Compound, Space group, measured, Theory, Remark, Result
alpha-V2Cu2O7, -, "V2Cu2O7 (C2/c): bulk modulus = 53.9 GPa (single crystal, single-crystal X-ray diffraction in helium)", r²SCAN+U, -, bulk modulus 80 GPa
BiSb, "C2/m, no. 12", -, r²SCAN+D4, -, bulk modulus 24 GPa
CrTmGe, "Amm2, no. 38", -, r2SCAN, 4f moments left out, net magnetic moment 0.00 μB/atom
Be21Fe4B3, "R-3m, no. 166", -, r2SCAN, -, volume 7.7 Å³/atom